PBEsol+SOC predicts that BaCoF6 in R-3m has a magnetic moment of 0.12 μB/atom.
DFT-PBEsol gives Ag3BiS4 in I-42m a volume of 24.0 Å³/atom.
DFT-r2SCAN gives monoclinic WO3 in P21/c a lattice constant a of 7.630 Å, a lattice constant b of 7.398 Å, a lattice constant c of 10.70 Å, a density of 7.149 g/cm³, a mean distance to the nearest neighbour of 1.789 Å and a β of the conventional cell of 134.5 °. When it is measured, a = 7.297, b = 7.528, c = 7.68 Å (monoclinic, powder, P21/n setting, XRD Rietveld refinement, on the paper's own axes) and the density is 7.16 g/cm³ (specific gravity).
DFT (LDA) predicts that LaNbS4 in I4_1/a (remark: doubtful: it includes the strain energy of another functional's geometry) has a formation energy of -1.41 eV/atom.
DFT-HSE06 predicts that VTe2 in P-6m2 ((0001) in-plane biaxial strain of +1%) has a largest spin moment on one atom of 1.488 μB.
DFT-PBEsol predicts that B3NP2 in Imm2 (-1.5% [010] uniaxial strain) has a volume of 9.4 Å³/atom.
WC gives half-Heusler TiPtGe a calculated band gap of 0.88 eV.
DFT-HSE06 predicts that Sr2Zn3Ge in R-3m has a calculated band gap of 0.00 eV.